| crystal | symmetry | system | method | calculated largest energy gap near the Fermi level [eV] | calculated ε(lowest unoccupied) − ε(highest occupied) [eV] | lab value |
|---|---|---|---|---|---|---|
| wolframite-type scandium niobate | P2/c | - | DFT-PBEsol | 3.530 | 3.530 | optical gap = 4.8 eV (from a fit with excitons, not a Tauc plot, at room temperature, by diffuse reflectance, on a powder) |
| Pt₃S₄SeTe | - | neutral S vacancy (VS) (site 2 of 2) in a sheet, 36-atom cell | GFN1-xTB (tight binding) | 0.638 | 0.638 | - |